Formula, Space group, System, Theory, Remark, Result, measured
Sn2S3Te, "Pm, #6", -, optPBE-vdW, -, formation energy -0.36 eV per atom, -
AgHg2AlSe2S2, "Cm, #8", -, DFT (PBEsol), -, volume per atom 24.5 Å3/atom, -
CsRbK2I4, "P2/m, #10", external pressure of 2 GPa, DFT (PBEsol), -, lowest optical-branch frequency at the BZ center (negative for an imaginary mode) 15.93 1/cm; ⟨ε∞⟩ 3.163; isotropically averaged refractive index n(λ → ∞) 1.779, -
CaPtP, "P63/mmc, #194", -, hybrid DFT (HSE06), without LO-TO splitting, highest phonon wavenumber at q = 0 (without LO–TO splitting) 343 1/cm, -
Ba2Co3IrCu2, Pm, -, hybrid DFT (HSE06), -, magnetic moment per atom 0.76 Bohr magnetons per atom, -
CClF3, Cmc21, at 6 GPa, HSE06+D3, -, cell length a 6.456 Å; lattice parameter b 8.865 Å; cell length c 4.311 Å; density 2.812 g/cm^3; average nearest-neighbor distance 1.407 Å; minimum first-shell distance around F 1.330 Å, -
In5NP3As, "Imm2, #44", "uniaxially strained by -3% along [100], zero transverse strain", hybrid DFT (HSE06), -, calculated energy band gap 0.47 eV, -
Mg2AlNbO6, "R3, #146", -, DFT (PBEsol), -, lowest optical-branch frequency at the BZ center (negative for an imaginary mode) 208.0 1/cm; ⟨ε∞⟩ 4.276; isotropically averaged refractive index n(λ → ∞) 2.068; extraordinary minus ordinary refractive index -0.008, -
SrTl, Pm-3m, -, SCAN, -, volume per atom 32.7 Å3/atom, volume 32.58 Å³/atom (diffraction)
HfZrMoGa, P4mm, -, SevenNet-0 (machine-learned potential), -, lowest optical-branch frequency at the BZ center (negative for an imaginary mode) 102.0 1/cm, -
CaCuGa6, P4/mmm, -, DFT (r2SCAN), -, formation energy -0.31 eV per atom, -
MgHgGe2As4, I-4, -2.4% uniaxial strain along [001], DFT (r2SCAN), -, mean lateral strain ε_lat 0.858 %, -
SrLaPt2As2, "P-3m1, #164", -, DFT (PBEsol), -, density of electronic states g(E) within roughly 0.2 eV on either side of the Fermi level 0.316 states/eV per atom; G_Hill 40.28 GPa; Young's modulus E in the Hill approximation 105.6 GPa; elastic constant C11 193.5 GPa; elastic constant C12 114.2 GPa; elastic constant C13 43.28 GPa, -
Pb2Cd3STe4, R3m, -, AM05, doubtful: it includes the strain energy of another functional's geometry, formation energy -0.32 eV per atom, -
MgNdCo2P2, "P-3m1, #164", -, DFT (PBEsol), -, density 6.583 g/cm^3; average nearest-neighbor distance 2.417 Å; cell length a 3.938 Å; cell length c 6.544 Å; average distance from the Nd site to its 14 nearest neighbors 3.143 Å, -
HfTiNbPd, "P4mm, #99", -, SevenNet-0 (machine-learned potential), doubtful: it relaxed to a cell whose proportions differ from the given one's by over 8%, formation energy -0.37 eV per atom, -